| formula | space group | system | method | remark | result | expt. |
|---|---|---|---|---|---|---|
| InAl3P2As2 | P3m1 | on the lattice of GaAl3P2As2 | PBEsol | doubtful | ε∞ (isotropic average) 9.520; direction-averaged n(0) 3.086 | - |
| AsRuO3 | R3m | +1.6% (0001) biaxial strain, out-of-plane dimension fixed | LDA | - | avg. NN distance rNN 1.891 angstrom; minimum first-shell distance around Ru 2.000 angstrom; maximum distance from Ru to its first-shell neighbors 2.059 angstrom | - |
| Tl2AgTiF6 | Fm-3m | biaxially strained by +1.5% in the (001) plane | PBE | - | energy difference ΔE with respect to the unstrained lattice 0.072 meV per atom; mean biaxial stress (tension positive) 0.459 GPa | - |
| Ruddlesden-Popper Ba2SnO4 | - | biaxially strained by +1.5% in the (110) plane | PBEsol | - | lowest Γ-point phonon frequency excluding acoustic modes (imaginary reported as negative) 75.66 1/cm; ε∞ (isotropic average) 4.378; direction-averaged n(0) 2.092 | - |
| LaBiFe2O6 | R3 | - | TPSS | doubtful: it includes the strain energy of another functional's geometry | formation energy -1.74 eV atom⁻¹ | - |
| TaNb2C3 | Cm | - | PET-MAD-S 1.6 (machine-learned potential) | - | cell volume per atom 11.6 Å³/atom | - |
| Co2PtSi6 | P-3m1 | on the lattice of Co2NiSi6 | r2SCAN | - | theoretical bandgap 0.00 eV | - |
| ZrO2 | P42/nmc | - | AM05 | doubtful: it includes the strain energy of another functional's geometry | total energy relative to the CaF₂-type structure -23.03 meV per atom | - |
| wurtzite CdTe | P63mc | - | PBE | without LO-TO splitting | highest Γ-point phonon frequency 138 1/cm | CdTe (F-43m): highest zone-centre phonon = 141 cm⁻¹ (Raman scattering) |
| ScCu2InO4 | P-3m1 | +2% (0001) biaxial strain, out-of-plane dimension fixed | r2SCAN | - | lowest Γ-point phonon frequency excluding acoustic modes (imaginary reported as negative) 47.87 1/cm | - |
| LuNi2B2C | I4/mmm | biaxially strained by +3.6% in the (110) plane | PBEsol | - | ε⊥ (normal to the (110) plane) -1.629 % | - |
| BaSrZrTiO6 | P42/mmc | - | PBEsol | doubtful | mh* (harmonic average over directions) 1.201 m_0 | - |
| BaCaHfTiO6 | I-4 | biaxially strained by -3% in the (001) plane | LDA | - | energy difference ΔE with respect to the unstrained lattice 24.12 meV per atom; mean biaxial stress (tension positive) -10.43 GPa | - |
| CdInGaO4 | R3m | - | SevenNet-l3i5+D3(BJ) (machine-learned potential) | - | cell volume per atom 13.1 Å³/atom | - |
| HfZr2N3 | P2/m | biaxially strained by -0.75% in the (001) plane | PBE | - | lattice parameter a 5.572 angstrom; b-axis lattice constant 3.209 angstrom; lattice parameter c 7.990 angstrom; density ρ 9.367 g/cm3; avg. NN distance rNN 2.268 angstrom; minimum first-shell distance around N 2.248 angstrom | - |
| TiO2-II | Pbcn | - | r2SCAN | - | bulk modulus K 231 GPa | bulk modulus = 206 GPa (quasi-hydrostatic compression in a laser-heated diamond anvil cell) |
| CaCo2B2O6 | I4cm | - | PBE+U | - | theoretical band gap on the k-point mesh, which may exceed the true gap (0 if below 0.1 eV) 2.38 eV | - |
| HgMg2SeTe2 | P3m1 | +2.4% biaxial strain in the (0001) plane, other dimensions held | HSE06@PBE | - | theoretical minimum direct energy gap 1.083 eV | - |
| Ba3Ga3Si2NbO14 | P321 | - | LAK | doubtful: it includes the strain energy of another functional's geometry | formation energy -2.95 eV atom⁻¹ | - |
| Ta2Mo2SeTe7 | Pm | +1.5% biaxial strain in the (001) plane | r²SCAN+rVV10 | - | mean density of states in a window of roughly ±0.4 eV centred on EF 0.421 states/eV per atom; energy difference ΔE with respect to the unstrained lattice 4.286 meV per atom; mean biaxial stress (tension positive) 1.977 GPa | - |
| Si4GeC3 | P-43m | - | r2SCAN | - | formation energy 0.16 eV atom⁻¹ | - |
| Pd2Ni2GeSi3 | Pm | biaxially strained by -1% in the (001) plane | PBEsol | - | cell volume per atom 13.4 Å³/atom | - |
| pre-perovskite PbTiO3 | - | - | LDA | - | mh* (harmonic average over directions) 1.288 m_0 | - |
| Sn2PbSi | P-4m2 | - | PET-MAD-S 1.6 (machine-learned potential) | without LO-TO splitting | highest Γ-point phonon frequency 307 1/cm | - |
| ZrTiSn2 | Pmn21 | -0.75% biaxial strain in the (010) plane | r2SCAN | - | lattice parameter a 4.206 angstrom; b-axis lattice constant 7.340 angstrom; lattice parameter c 5.570 angstrom; density ρ 7.271 g/cm3; avg. NN distance rNN 2.813 angstrom; minimum first-shell distance around Zr 2.871 angstrom | - |
| Y4Te2Se | R-3m | - | PET-MAD-S 1.6 (machine-learned potential) | - | formation energy -1.43 eV atom⁻¹ | - |
| norsethite BaMgC2O6 | R-3m | initial space group R32 | PBE | - | total energy with respect to the R-3m structure 0.00 meV per atom | - |
| BaSrTi2O6 | Amm2 | -1.5% uniaxial strain along [001] | LDA | doubtful | mh* (harmonic average over directions) 1.173 m_0 | - |
| Cd3ZnTe2Se2 | Cmm2 | biaxially strained by -0.5% in the (010) plane | PBE | - | mh* (harmonic average over directions) 0.137 m_0; energy difference ΔE with respect to the unstrained lattice 0.453 meV per atom; mean biaxial stress (tension positive) -0.351 GPa | - |
| MoSeTe | - | 2D sheet | HSE06 | - | theoretical minimum direct energy gap 1.772 eV | - |
| RuCoPd2Si8 | P4mm | - | PBEsol | - | mean density of states in a window of roughly ±0.4 eV centred on EF 0.296 states/eV per atom | - |
| Hf3TiN4 | R-3m | +2% biaxial strain in the (0001) plane | PET-MAD-S 1.6 (machine-learned potential) | - | cell volume per atom 11.4 Å³/atom | - |